How well do first-principles methods describe C2H7N11 (P-1)?

### Volume
| source | value | notes |
|---|---|---|
| r2SCAN+rVV10 | 9.51 Å³/atom | calculated |
| experiment | 10.09 Å³/atom | 200 K, diffraction |